Simulation summary

Al2Cu, (001) film, about 13 Å thick ({111} on the underlying cubic axes), with Rh for the outermost Cu by GGA-PBEsol → mean distance to the nearest neighbour 2.549 Å, height between the outermost atoms 11.22 Å, distance from a replaced site to the nearest atom of the rest of the film 2.482 Å
ZrS2 [P-3m1], sheet, 1 layer by GGA-PBEsol → calculated band gap 1.03 eV [measured: bulk ZrS2 (1T, P-3m1): band gap = 1.7 eV]
(100)-oriented VWN2 surface [Imm2], 7.1 Å slab by r2SCAN meta-GGA → work function 4.65 eV
Sn2Si4C3Ge3 [P3m1], neutral Si vacancy (V(Si)) (site 2 of 4), 36 atoms per supercell by GGA-PBEsol → largest shift of a host atom 0.458 Å